DFT results

At the PET-OMat-S (machine-learned potential) level, Hf substituting for Sc (HfSc) (next to 12 Al, 3 La and 1 Sc) in LaSc3Al8 (space group Cm, no. 8) (1 in 9) shows a ΔE_sub of 0.48 eV. According to r²SCAN, Ta3Nb3W4Mo2 (space group I4/mmm) has a formation energy per atom of -0.10 eV atom⁻¹. According to GGA-PBEsol, Zr substituting for Ca in Ca2IrPt3Si4 (space group C222) (1 in 6) has a ΔE_sub of 0.21 eV. According to HSE, ScZrTiNbC4 (space group Imma) has a formation energy per atom of -0.81 eV atom⁻¹. At the PET-OMAD-S (machine-learned potential) level, MgY2 (space group Cmcm, no. 63) shows a formation energy per atom of -0.06 eV atom⁻¹. At the PBEsol+D3(BJ) level, Ba4Cd2As3P (space group Cm, no. 8) (remark: doubtful: it includes the strain energy of another functional's geometry) shows a formation energy per atom of -0.97 eV atom⁻¹. According to AM05, YPdAu4 (space group R3m, no. 160) has a DOS near EF (about ±0.4 eV) of 0.427 states/eV per atom. According to HSE, RuCo2Rh3Al6 (space group Pmm2) has a formation energy per atom of -1.00 eV atom⁻¹. According to EV93, Pd6Au3In2Sb (space group Immm) has a DOS near EF (about ±0.4 eV) of 0.403 states/eV per atom. According to SCAN, neutral interstitial Rb (Rb_i) in Rb2LiVO4 (space group Cmc2_1, no. 36) (32-atom cell) has a computed largest eigenvalue gap in the neighborhood of the Fermi level of 3.527 eV and a computed electronic gap between occupied and empty levels of 0.088 eV. In the lab, Rb2LiVO4 (Cmc21) shows an optical gap of 3.8 eV (at an unstated temperature, by diffuse reflectance, on a polycrystalline sample). According to r2SCAN+rVV10, Fe2Co (11-20) (space group P-3m1, no. 164) (7.9 Å film) has a DOS near EF (about ±0.2 eV) of 0.536 states/eV per atom, a degree of spin polarisation around EF of -51.58 % and a max. atomic spin moment ms of 3.053 μB. According to r2SCAN+D3(BJ)-ATM, neutral Ti on the Sb site (TiSb) (next to 10 Ti) in Ti10PdSb5 (space group C2, no. 5) (32-atom cell) has a DOS near EF (about ±0.4 eV) of 0.910 states/eV per atom. At the GGA-PBEsol level, the (110) surface of TaW2Mo (space group F-43m) (9.0 Å film) (remark: doubtful) shows a DOS near EF (about ±0.2 eV) of 0.669 states/eV per atom. At the r2SCAN+SOC level, Li substituting for Hg (LiHg) (site 2 of 2) in Hg2GeSe4 (space group I-4, no. 82) (1 in 10) (remark: doubtful: it includes the strain energy of another functional's geometry) shows a ΔE_sub of -0.88 eV. At the GGA-PBEsol level, BaZnAlSi2 (space group I-4m2, no. 119) shows an elastic stiffness constant C33 of 80.28 GPa, an elastic stiffness constant C44 of 47.64 GPa, a ν_VRH of 0.303, a speed of sound (longitudinal, polycrystalline) of 4.791 km s⁻¹, a polycrystalline transverse sound velocity of 2.546 km s⁻¹ and a θD from elastic constants of 310.7 K. At the r²SCAN level, the (101) surface of SrCu4Sn2 (space group I4/mcm) (11.2 Å film) shows a work function of 3.85 eV.